Within MACE-MPA-0+D3(BJ) (machine-learned potential), PbSrTeO$_{6}$ (space group P312, trigonal) (remark: without LO-TO splitting) is found to have a highest optical phonon frequency at Γ of 639 cm^-1.
Within HSE06, FeC$_{2}$N$_{2}$S$_{2}$ (space group C2/m, monoclinic) (+1.5% axial strain in the [100] direction) (remark: not the ground state) is found to have a theoretical band gap of 2.6 eV. In the lab, unstrained FeC2N2S2 (C2/m) shows a band gap of 3.2 eV (powder, diffuse reflectance).
Within r2SCAN, MgCaNa$_{2}$As$_{2}$ (space group P$\bar{4}$m2, tetragonal) is found to have an electron effective mass m* of 0.17 m0.
CuRuTi$_{2}$ (space group P4/mmm, tetragonal) was studied in SevenNet-0 (machine-learned potential) (remark: without LO-TO splitting), where its highest optical phonon frequency at Γ equals 221 cm^-1.
Within PBEsol, In6GaAlAs8 (space group R3m) is found to have a polycrystalline shear modulus in the Voigt-Reuss-Hill approximation of 28.71 GPa, a polycrystalline Young's modulus (Hill) of 74.00 GPa, an elastic stiffness constant C$_{11}$ of 101.4 GPa, an elastic stiffness constant C$_{12}$ of 39.19 GPa, an elastic stiffness constant C$_{13}$ of 33.15 GPa and an elastic stiffness constant C$_{33}$ of 111.4 GPa.
SnHgCu$_{2}$S$_{2}$Te$_{2}$ (space group Fmm2, orthorhombic) was studied in MS-PBEl (remark: doubtful: it includes the strain energy of another functional's geometry), where its ΔH$_{f}$ equals -0.1 eV per atom.
Mo2Sn3Sb (space group Fmm2) was studied in SOGGA11, where its V/N equals 21 A^3/atom.
ZnSn$_{2}$BeTe$_{4}$ (space group C2/m, monoclinic) was studied in r2SCAN (remark: without LO-TO splitting), where its highest optical phonon frequency at Γ equals 277 cm^-1.
Within r2SCAN+D3(BJ)-ATM, TiGeO$_{4}$ (space group Cmmm, orthorhombic) is found to have an ε$_{∞}$ (isotropic average) of 5.367 and a zero-frequency electronic refractive index (directional average) of 2.317.
AlW$_{2}$V$_{3}$ (space group P4/mmm, tetragonal) was studied in PBEsol, where its V/N equals 14 A^3/atom.
magnesium cyanamide (space group R$\bar{3}$m, rhombohedral) (biaxially strained by +2.25% in the (0001) plane) was studied in HSE12, where its theoretical minimum direct energy gap equals 6.077 eV.
Within r2SCAN, Mg4ZnO5 (space group I4/mmm) (at 9 GPa) is found to have a theoretical band gap of 3.8 eV.